First-principles data

According to hybrid DFT (HSE06), Cu3Au-type Ni₃Pt (+1.5% biaxial strain in the (001) plane) has a volume of 13 Å³/atom.

At the DFT (r2SCAN) level, SnCd₄S₅ in #44 shows a volume of 27 Å³/atom.

At the DFT (PBEsol) level, Si4Ge2SnC in Cm shows a volume of 20 Å³/atom.

At the BLYP level, LiO₃ in #44 shows a volume of 10 Å³/atom. Experiment gives LiO3 (Imm2) a volume of 9.78 Å³/atom (diffraction).

At the DFT (r2SCAN) level, NiRuMo₂ in #65 shows a volume of 14 Å³/atom.

According to DFT (r2SCAN), Zn₂CdSTe₂ in #21 has a volume of 25 Å³/atom.

According to PET-MAD-S 1.6 (machine-learned potential), Na4Cl3Br in Pm-3m has a volume of 23 Å³/atom.

At the DFT (PBEsol) level, LaPt2Au in C2/m shows a volume of 19 Å³/atom.

According to CHGNet 0.3.0 (machine-learned potential), YAgSeS in P3m1 (-1% biaxial strain in the (0001) plane) has a volume of 25 Å³/atom.

At the hybrid DFT (HSE06) level, CoWTa₂ in #225 shows a volume of 16 Å³/atom.

According to PET-OMat-S (machine-learned potential), B2 AlRh (+2% biaxial strain in the (111) plane) has a volume of 14 Å³/atom.

At the DFT (r2SCAN) level, CdNaCsTe₂ in #119 shows a volume of 37 Å³/atom.